With vdW-DF2, we obtain for B2 NiSi a formation energy per atom of 0.05 eV per atom. Experiment gives NiSi (Pnma) a formation enthalpy of -86.3 kJ/mol. Calculations on Cd$_4$S$_3$Se (space group Cm) with GLLB-SC yield a computed E$_g$ of 1.94 eV. With PET-OMat-S (machine-learned potential), we obtain for Al$_2$SbAs (space group P-4m2) a formation energy per atom of -0.29 eV per atom. With HSE06@PBE, we obtain for Cs$_2$ClBr (space group P4/mmm) a computed E$_g$ of 5.56 eV. Calculations on In$_2$GaAlSb$_4$ (space group Cm) (+3% isotropic strain within the (001) plane) with DFT-LDA yield a strain energy E$_s$ of 14.27 meV/atom and a mean in-plane stress σ$_∥$ (positive = tensile) of 2.401 GPa. Calculations on 2H-PbI$_2$ (+3% (0001) biaxial strain, out-of-plane dimension fixed) with rev-vdW-DF2 yield a mean distance to the closest neighbouring atom of 3.279 Å, a smallest first-neighbour distance of iodine of 3.279 Å and a longest I bond length in the first coordination shell of 3.279 Å. Calculations on MnVSb$_2$Br$_2$ (space group Pm) (in the MnVAs$_2$Br$_2$ lattice) with MS2 yield a net spin moment of 0.35 Bohr magnetons per atom. Calculations on ScInO3 (space group R3c) (-4.5% biaxial strain in the (0001) plane, other dimensions held) with GGA-PBE yield a mean distance to the closest neighbouring atom of 2.020 Å, a smallest first-neighbour distance of scandium of 2.006 Å and a longest Sc bond length in the first coordination shell of 2.152 Å. With GGA-PBE, we obtain for a free-standing 2D crystal of WS$_2$ (+1% uniaxial strain along the shortest lattice vector) a lowest ω$_{opt}$(Γ) (< 0 if imaginary) of 279.2 cm-1. With GGA-PBE, we obtain for HfSi (space group P6$_3$/mmc) (remark: doubtful: the k-mesh, or the interpolation on it, may be too coarse) a density of states N(E) averaged over approximately E$_F$ ± 0.2 eV of 0.327 states/eV per atom and an average Fermi velocity of 4.772 10⁵ m/s. Calculations on ReTe$_2$ (space group R3m) with GGA-PBE yield a density of states N(E) averaged over approximately E$_F$ ± 0.2 eV of 0.843 states/eV per atom and an average Fermi velocity of 2.417 10⁵ m/s. With GGA-PBE, we obtain for Ru$_2$GeSi (space group P2$_1$) (uniaxially strained by -0.8% along [010]) a V/N of 13.9 Å³ per atom.